{"formula": "MoB", "sg": "I41/amd", "case": "at 6 GPa", "lab value": "MoB (I41/amd) at ambient pressure: volume 10.23 Å³/atom (diffraction)", "xc": "HSE06", "average volume per atom [A^3/atom]": 10.0}
{"formula": "TaNb2MoS8", "sg": "Pmm2", "xc": "r²SCAN+D3(BJ)", "average volume per atom [A^3/atom]": 19.1}
{"formula": "Fe2B", "sg": "I4/mcm", "case": "spins parallel", "lab value": "Fe2B (I4/mcm): volume 9.24 Å³/atom (diffraction)", "xc": "r2SCAN", "remark": "doubtful", "average volume per atom [A^3/atom]": 9.1}
{"formula": "NiAg2CuIn2", "sg": "P3m1", "case": "-1.5% equibiaxial strain in (0001)", "xc": "r2SCAN", "average volume per atom [A^3/atom]": 16.2}
{"formula": "C20H8N2S4", "sg": "P21", "lab value": "volume 12.16 Å³/atom (298 K, diffraction)", "xc": "optPBE-vdW", "average volume per atom [A^3/atom]": 12.3}
{"formula": "NbRu2Cu", "sg": "P4/mmm", "xc": "PET-OMat-S (machine-learned potential)", "average volume per atom [A^3/atom]": 14.3}
{"formula": "HfPtSnS6", "sg": "Cm", "xc": "rev-vdW-DF2", "average volume per atom [A^3/atom]": 21.2}
{"formula": "NiGe", "sg": "C2/m", "lab value": "NiGe (Pnma): volume 13.40 Å³/atom (diffraction)", "xc": "r2SCAN", "average volume per atom [A^3/atom]": 13.5}
{"formula": "Cu2CdGeTe4", "sg": "I-42m", "case": "+1% strain applied along the [001] axis", "xc": "PET-OMat-S (machine-learned potential)", "average volume per atom [A^3/atom]": 29.6}
{"formula": "Ag6In2SnSb", "sg": "P-6m2", "xc": "SevenNet-0 (machine-learned potential)", "average volume per atom [A^3/atom]": 22.7}
{"formula": "Na2AlNiO4", "sg": "P2/m", "case": "under 4 GPa pressure", "xc": "r2SCAN", "remark": "not the ground state", "average volume per atom [A^3/atom]": 9.3}
{"formula": "NaSrPbNbO6", "sg": "F-43m", "xc": "PBEsol", "average volume per atom [A^3/atom]": 13.7}
{"formula": "anti-rutile Ti2N", "case": "-1.2% equibiaxial strain in (110)", "lab value": "unstrained Ti2N (P42/mnm): volume 12.37 Å³/atom (diffraction)", "xc": "r2SCAN", "average volume per atom [A^3/atom]": 12.1}
{"formula": "L11 AgSbTe2", "lab value": "AgSbTe2 (P4/mmm): volume 27.91 Å³/atom (293 K, diffraction)", "xc": "AM05", "average volume per atom [A^3/atom]": 27.2}
{"formula": "Ta2O5", "sg": "I4/mmm", "lab value": "Ta2O5 (Pmmm): volume 12.73 Å³/atom (diffraction)", "xc": "PET-OMat-S (machine-learned potential)", "average volume per atom [A^3/atom]": 14.6}
{"formula": "Zn5S3Se2", "sg": "R3m", "case": "-2.25% uniaxial strain along [0001]", "xc": "vdW-DF2", "average volume per atom [A^3/atom]": 22.5}